DFT results

Crystal, Symmetry, Case, Method, Calculated band gap [eV], measured
KZn₂BO₃Cl₂, R32, -0.75% (0001) biaxial strain, HSE06, 5.49, unstrained KZn2BO3Cl2 (R32): optical gap 6.42 eV (UV absorption edge)
Ga₂Al₂B₃As₇, I4̄m2, -, LDA, 0.62, -
NaH₃N₃C₃O₃Cl, R3m, -, evGW@r2SCAN, 9.56, -
Mg₂SeTe, I4̄2d, -0.75% (100) biaxial strain, evGW0@PBEsol, 3.63, -